GeBi2Te4 (space group R3m) was studied in r²SCAN+rVV10 (remark: doubtful), where its mean electron effective mass equals 0.19 electron masses.
Within MACE-MPA-0 (machine-learned potential), Ti3Zn2In (space group Cmmm) (remark: without LO-TO splitting) is found to have a highest zone-center phonon frequency of 232 cm⁻¹.
Zr2PN (space group P4/mmm) was studied in PET-OMAD-S (machine-learned potential) (remark: doubtful: the cell and its end members may not have kept one structure), where its energy of mixing from ZrP and ZrN in the Fm-3m structure equals 343.5 meV/atom.
Within r²SCAN, Ta3AlC2 MAX phase (+1% uniaxial strain along [0001]) is found to have a volume of 13 Å³ per atom. In the lab, unstrained Ta3AlC2 (P63/mmc) shows a volume of 13.18 Å³/atom (293 K, diffraction).
Within PBEsol, barium calcium tungstate (Ba2CaWO6) (space group C2/m) (+2% uniaxial strain along [001], other dimensions held) (remark: without LO-TO splitting) is found to have a highest zone-center phonon frequency of 797 cm⁻¹. Experimentally, unstrained Ba2CaWO6 (I4/m) has a highest zone-centre phonon of 834 cm⁻¹ (powder, Raman).
LuMg5Pd3Zn3 (space group Imm2) was studied in PET-OMat-S (machine-learned potential), where its formation energy equals -0.4 eV per atom.
Within vdW-DF2, post-perovskite magnesium metagermanate (space group Cmcm) (+0.5% biaxial strain in the (100) plane) is found to have a calculated band gap of 2.7 eV. In the lab, unstrained MgGeO3 (Pbca) shows an optical gap of 5.68 eV (polycrystal, 295 K, diffuse reflectance).
Within r²SCAN, CuTaSn (space group P6_3/mmc) is found to have a volume of 17 Å³ per atom.
Within r²SCAN, BaPt2Cd (space group R-3m) is found to have a density of 10.24 g/cm³, a mean distance to the nearest neighbour of 2.821 Å, a lattice constant a of 4.697 Å, a lattice constant c of 16.30 Å and a mean distance from the Pt site to its 7 nearest neighbours of 2.815 Å.
Within WC, LaGa3Al2 (space group P-3m1) is found to have a formation energy of -0.4 eV per atom.
YTiInGa (space group F-43m) was studied in r²SCAN (remark: not the ground state), where its volume equals 21 Å³ per atom.
Within HSE06+D3, Bi4P2Se3 (space group P-3m1) is found to have a calculated band gap of 0.7 eV.